DFT results

| compound | symmetry | case | theory | remark | result | measured |
|---|---|---|---|---|---|---|
| PdPtGe | Pm, No. 6 | - | PBEsol | - | formation enthalpy -0.5 eV atom⁻¹ | - |
| ordered Sn0.25Ge0.75S | Pm, No. 6 | Vac_S^{0} (site 2 of 4), 32-atom host supercell, chemical potentials taken from the elemental phases | rev-vdW-DF2 | - | E_f 2.5 eV | - |
| Ta3Ag | Pm-3n, No. 223 | Vac_Ag^{0}, calculated in a cell of 32 atoms | PBEsol | - | DOS within ~0.4 eV of EF 1.073 states/eV per atom | - |
| BiSbSeTe2 | R3m, No. 160 | - | PBE+D3(BJ) | - | volume per atom 31 Å³ per atom | - |
| RbSO2F(001) slab | P2_1/m, No. 11 | 13.6 Å thick film | PBEsol | - | surface energy γ 0.1 J m-2 | - |
| RuPdSi4 | R-3m, No. 166 | Pd_Ru^{0}, calculated in a cell of 24 atoms | PBEsol | - | mean radial shift ⟨Δr⟩ of the defect's first neighbours (negative if inward) 0.043 Å; largest displacement of a host atom 0.046 Å | - |
| MoOS | P4/nmm, No. 129 | isolated sheet, number of layers: 2 | PBE+D3(BJ) | - | energy of cleavage 0.6 J m-2 | - |
| YNi2B2C | I4/mmm | (100) surface, 3.5 Å film | PBE | - | ⟨dNN⟩ 1.809 Å; distance between the top and bottom atomic planes of the slab 1.934 Å; closest atom–atom distance 1.472 Å | - |
| Mg2SnZn3S3Se3 | P31m | (10-10) surface, 6.0 Å film | HSE06@PBE | - | calculated band gap 1.9 eV | - |
| WSSe | P-3m1 | sheet, 4 layers | PET-OMat-S+D3(BJ) (machine-learned potential) | - | energy of cleavage 0.6 J m-2 | - |
| TiSi2 | C2/c, No. 15 | - | PBEsol | - | DOS within ~0.4 eV of EF 0.283 states/eV per atom | - |
| In4GaP5 | Imm2 | (100) surface, 8.2 Å film | optB88-vdW | - | calculated direct gap Eg,dir 1.305 eV | bulk Ga0.2In0.8P (alloy, F-43m): band gap 1.54 eV (single crystal, 300 K, direct, absorption) |
| zinc-blende CdTe(110) slab | F-43m, No. 216 | 9.4 Å thick film | LDA | - | valence band maximum below the vacuum level 5.5 eV | ionisation energy 5.78 eV ((110) face) |
| ordered CaSe0.75S0.25 | Pm-3m, No. 221 | - | PET-MAD-S 1.6+D3(BJ) (machine-learned potential) | - | VRH shear modulus G 36.81 GPa; VRH Young's modulus 89.66 GPa; excess enthalpy over a mechanical mixture of Fm-3m CaS and Fm-3m CaSe 11.14 meV/atom; ν (Hill average) 0.218; polycrystalline longitudinal sound velocity 5.347 km s⁻¹; polycrystalline shear wave velocity 3.212 km s⁻¹ | - |
| Pt6TiSi2 | P3, No. 143 | Sb_Si (site 1 of 2), 1 in every 6 substituted | PBEsol | - | substitutional energy 1.3 eV | - |
| RhPtO4 | Cmmm, No. 65 | - | MACE-MPA-0 (machine-learned potential) | without LO-TO splitting | highest-frequency Γ mode without LO–TO splitting 622 cm⁻¹ | - |